Computed values

Within DFT (LDA), LiMg2Hg (Fm-3m, no. 225) is found to have a density of states within about 0.2 eV of the Fermi energy of 0.255 states/eV per atom and a ⟨vF⟩ of 11.10 10⁵ m/s.
Within MS2, ScInAlN3 (P3m1) (+1% biaxial strain in the (0001) plane, other dimensions held) is found to have a theoretical bandgap of 2.06 eV.
As measured, PbSnS2 (teallite, Pnma) has a density of 6.4 g/cm³. Within DFT-PBE, PbSnS2 (R-3m, no. 166) is found to have a mass per unit volume of 6.229 g cm⁻³, a mean nearest-neighbour (NN) spacing of 2.947 Å, a lattice parameter along the a axis of 4.190 Å, a lattice parameter c of 20.52 Å and an average S-site bond length (6 nearest neighbors) of 2.963 Å.
Li2HOCl (Pnma, no. 62) was studied in DFT-PBEsol, where its formation energy from the elements equals -1.72 eV per atom.
collapsed tetragonal CaFe2As2 (under biaxial strain of -0.8% in the (110) plane) was studied in PET-OMat-S (machine-learned potential), where its strain energy equals 1.060 meV per atom and its half-trace of the in-plane stress tensor (compression negative) equals -1.325 GPa.
Pb3Ti2SnO9 (Pm) (+2.25% biaxial strain in the (001) plane) was studied in LDA+U, where its theoretical min. direct gap equals 2.305 eV.
Experiment gives HfO2 (phase not stated) a formation enthalpy of -271.5 kcal/mol (298 K). rutile HfO2 (P42/mnm) was studied in DFT (r2SCAN) (remark: doubtful: it includes the strain energy of another functional's geometry), where its formation energy from the elements equals -3.89 eV per atom.
Within AM05, MnFeCo3Pt3 (P4mm, no. 99) is found to have a density of states within about 0.2 eV of the Fermi energy of 1.142 states/eV per atom, a spin polarization around the Fermi energy of -4.62 % and a largest local spin magnetic moment μ_spin of 2.874 Bohr magnetons.
VAlO3 (R-3, no. 148) (-4.5% biaxial strain parallel to (0001), zero out-of-plane strain) was studied in LAK, where its net spin moment equals 0.40 μB per atom.
Within SCAN, CuZr (Cmcm) (remark: doubtful: it includes the strain energy of another functional's geometry) is found to have a formation energy from the elements of -0.19 eV per atom.
KLaMnO4 (P4/nmm, no. 129) was studied in PBE+U, where its formation energy from the elements equals -2.60 eV per atom.
Within DFT (r2SCAN), antifluorite Li2Te (Fm-3m) (at 0.5 GPa) is found to have a mh* (harmonic average over directions) of 0.493 m₀.
Experiment gives MgZnO2 (alloy, P63mc) a band gap of 4.5 eV (film). Within HSE06@PBE, MgZnO2 (Pmn21) (-0.5% biaxial strain in the (001) plane) is found to have a theoretical min. direct gap of 3.531 eV.
BiSbO4 (Cmmm) (+2.4% uniaxial strain along [010]) was studied in DFT-PBE, where its lowest optical-branch frequency at the BZ center (negative for an imaginary mode) equals 77.02 cm^-1 and its mean clamped-ion dielectric constant equals 6.355.
Within SevenNet-0 (machine-learned potential), RuPtGeSi (Pmn21, no. 31) is found to have a lowest optical-branch frequency at the BZ center (negative for an imaginary mode) of 56.80 cm^-1.
Within MACE-MPA-0 (machine-learned potential), Nb6HgSn (Pm-3) is found to have a speed of sound (longitudinal, polycrystalline) of 4.636 km/s, a polycrystalline shear wave velocity of 2.572 km/s and a Debye temperature from elastic constants of 320.2 K.
C15 ZrZn2 (Fd-3m) was studied in DFT (r2SCAN), where its density of states within about 0.2 eV of the Fermi energy equals 1.185 states/eV per atom.
Nb3CoPd2Ge3 (Amm2) was studied in DFT-PBE, where its density of states within about 0.2 eV of the Fermi energy equals 0.803 states/eV per atom.
Sc2Ni2SnS (R3m) was studied in DFT-PBEsol, where its V/N equals 16.8 Å^3/atom.
As measured, Ge2Sb2Te5 (hexagonal) has an optical gap of 0.5 eV (degenerate p-type, Burstein-Moss shifted). Within DFT-PBE, Ge2Sb2Te5 (Cm) (-1% biaxial strain in the (001) plane) (remark: doubtful: the gap is so narrow that the bands may be crossed or inverted) is found to have a theoretical bandgap of 0.11 eV.
Ga2SbCl (P-6m2, no. 187) was studied in MACE-MPA-0 (machine-learned potential) (remark: doubtful: it includes the strain energy of another functional's geometry), where its formation energy from the elements equals -0.26 eV per atom.
Within DFT (LDA), CeAg2Ga2 (I4/mmm) (on the lattice of CeIr2Ga2) is found to have a net spin moment of 0.08 μB per atom.
HfWCN (P4/mmm) was studied in DFT-PBE (remark: without LO-TO splitting), where its highest-frequency Γ mode without LO–TO splitting equals 564 cm^-1.
Within DFT-PBEsol, VMoN2 (P-3m1) (+1.5% biaxial strain in the (0001) plane) is found to have a lowest optical-branch frequency at the BZ center (negative for an imaginary mode) of 227.0 cm^-1.
VNbCN (P-6m2) was studied in DFT (r2SCAN), where its density of states within about 0.2 eV of the Fermi energy equals 0.513 states/eV per atom and its ⟨vF⟩ equals 4.711 10⁵ m/s.
HfSi5C3Ge3 (P3m1, no. 156) was studied in MACE-MPA-0 (machine-learned potential), where its lowest optical-branch frequency at the BZ center (negative for an imaginary mode) equals -43.60 cm^-1.
Within DFT (r2SCAN), ordered Ti0.5Zr0.5N (P4/mmm, no. 123) (at p = 8 GPa) is found to have a density of states within about 0.2 eV of the Fermi energy of 0.397 states/eV per atom and a ⟨vF⟩ of 7.638 10⁵ m/s.
CuAl (Pm-3m, no. 221) was studied in BLYP, where its density of states within about 0.2 eV of the Fermi energy equals 0.305 states/eV per atom and its ⟨vF⟩ equals 9.073 10⁵ m/s.
Within DFT-PBE, ordered Cu3Sn0.5Ge0.5 (Pmm2, no. 25) (+1% strain applied along the [001] axis) is found to have a lattice parameter along the a axis of 4.273 Å, a lattice parameter b of 5.509 Å, a lattice parameter c of 4.716 Å, a mass per unit volume of 8.565 g cm⁻³, a mean nearest-neighbour (NN) spacing of 2.629 Å and a shortest Cu–X distance (X in the first shell) of 2.606 Å.
Within optB88-vdW, a 2D slab of GeSb2S4 (remark: doubtful) is found to have a conduction band minimum below the vacuum level of 5.03 eV.
Within PET-OMat-S (machine-learned potential), SnSi2Ge3 (I-4m2) (+1.5% biaxial strain in the (001) plane, other dimensions held) is found to have a strain energy of 4.589 meV per atom and a half-trace of the in-plane stress tensor (compression negative) of 1.937 GPa.
Experimentally, WSe2 (P63/mmc) has a volume of 20.26 Å³/atom (diffraction). 2H-WSe2 (P63/mmc, no. 194) was studied in GFN1-xTB (tight binding), where its V/N equals 18.9 Å^3/atom.